Calculated properties

Formula; Symmetry; Case; measured; Functional; Remark; Result
Pt3Ge; Pm-3m; on the lattice of Pt3Sn; -; WC; -; "D(E) averaged from about 0.2 eV below to about 0.2 eV above E_F 0.430 states/eV per atom; mean magnitude of the group velocity on the Fermi surface 2.909 10⁵ m/s"
Sc2InAlN4; C2/m; +0.8% uniaxial strain along [100]; -; PBE; doubtful: the k-points may have missed a band edge, or a crossing of bands; directional harmonic mean hole mass ⟨1/m_h*⟩⁻¹ 0.733 m₀
BaCaTi2O6; Fm-3m; +2% biaxial strain in the (110) plane; -; rigid-ion Morse (force field); without LO-TO splitting; highest optical phonon frequency at Γ 812 cm^-1
PbSbS2Br; C2/m; -1% uniaxial strain along [100]; -; PBEsol; -; electron band mass 0.31 m₀
cubic perovskite BaRuO3; Pm-3m; at 4 GPa; BaRuO3 (3C cubic perovskite, Pm-3m) at ambient pressure: saturation moment per atom 0.16 μB; PBE; doubtful; total magnetic moment per atom 0.2 Bohr magnetons per atom
In4GeO8; C2/m; -; -; r2SCAN; -; average distance from the In site to the atoms in its nearest-neighbour shell 2.129 Å
B2NP; P3m1; -; -; RPBE; -; calculated direct band gap 0.910 eV
ordered GeS0.5Se0.5; Pmn2_1; +2.4% biaxial strain in the (010) plane; -; rev-vdW-DF2; -; "maximum first-shell bond length around selenium 2.604 Å; lattice strain Δd/d_0 of the (010) planes -1.065 %"